Simulation summary

Crystal	Symmetry	System	Theory	Remark	Net magnetic moment [μB per atom]	experiment
intermetallic CrRuFeAl	F-43m, #216	-	PBEsol+SOC	-	0.2	-
intermetallic CrIr2Ni9	P4/mmm, #123	-	PBEsol	-	0.2	-
chromium iron gallium nitride (Cr2FeGaN)	P4/mmm, #123	-	LDA	-	0.3	-
strontium vanadium oxide (SrV2O5)	Pmmn, #59	-	LDA	-	0.0	-
half-Heusler PtTbSb	-	-	r2SCAN	-	2.0	-
manganese nickel arsenide (Mn6NiAs2)	P-62m, #189	-	r2SCAN	-	2.2	-
chromium silver oxide (Cr3AgO8)	C2/m, #12	-	r2SCAN	-	0.2	-
intermetallic CoPd3	P4/nmm, #129	-	PBEsol	-	0.6	CoPd3 (phase not stated): saturation moment per atom = 0.85 μB (extrapolated to 0 K and infinite field, magnetic induction)
Cr3Nb3C2N4	P3m1, #156	-	PBEsol	-	0.4	-
copper cobalt hafnium selenide (Cu2CoHfSe4)	I-42m, #121	-	LDA	-	0.4	-
Heusler Co2MnSi	Fm-3m, #225	-2.4% biaxial strain in the (001) plane	HSE06	-	1.3	unstrained Co2MnSi (L2_1 full Heusler, Fm-3m): saturation moment per atom = 1.248 μB (100 K, SQUID magnetometry)
barium ruthenium zinc oxide (Ba2RuZnO6)	Fm-3m, #225	-	vdW-DF2	not the ground state	0.2	-
Pt4VS6Se4	P3m1, #156	-	OFR2	-	0.1	-
intermetallic Dy2CuGa	P4/mmm, #123	-2.25% uniaxial strain along [001], other dimensions held	PBEsol	not the ground state	2.4	-
intermetallic GdPdBi	P42/mmc, #131	-	PBEsol	-	2.4	-
vanadium germanide (V5Ge3)	P63/mcm, #193	-3% biaxial strain in the (0001) plane	PBEsol	-	0.1	-
PdCo2SiO4	Fmm2, #42	-1.5% biaxial strain in the (001) plane	LDA+U	-	0.8	-
intermetallic Nd3FeSn	Pm-3m, #221	on the lattice of Sc3FeSn	PBEsol+SOC	-	1.9	-
intermetallic Nb2Fe3Al	P4/mmm, #123	-	MGGAC	-	0.2	-
C10H24Cu2N4O8	P-1	at 0.5 GPa	rVV10	not the ground state	0.0	-
intermetallic CrRh12Zn3	P4/mmm, #123	on the lattice of CrPt12Zn3	PBEsol	-	0.1	-
iron gallium nitride (Fe6Ga2N)	P4/mmm, #123	+1.6% biaxial strain in the (001) plane	PBEsol	-	1.0	-
CoPt2Ni3	Pmmm	at 4 GPa	MS2	-	0.8	-
MnRh2Ga	Fm-3m	-	OFR2	-	1.0	-
manganous sulfide	Cmc21, #36	-	LDA	-	0.0	-
Cr2TaNbC4	Cmmm	-	optPBE-vdW	-	0.5	-
intermetallic MnFe3Co2Ni2	Amm2, #38	at 10 GPa	r2SCAN	-	2.0	-
intermetallic Pt5Ni7	C222, #21	-	EV93	-	0.5	-
lanthanum iron tin nitride (LaFeSnN)	P4/nmm, #129	spins ferromagnetic	HSE06	-	0.7	-
L12 Fe3Ge	-	+1% uniaxial strain along [001]	r2SCAN	-	2.0	unstrained Fe3Ge (cubic, Pm-3m): saturation moment per atom = 1.65 μB
intermetallic IrCo4NiGa2	R-3m, #166	-	OFR2	-	0.9	-
intermetallic VCu6In	P4/mmm, #123	-	r2SCAN+rVV10	not the ground state	0.3	-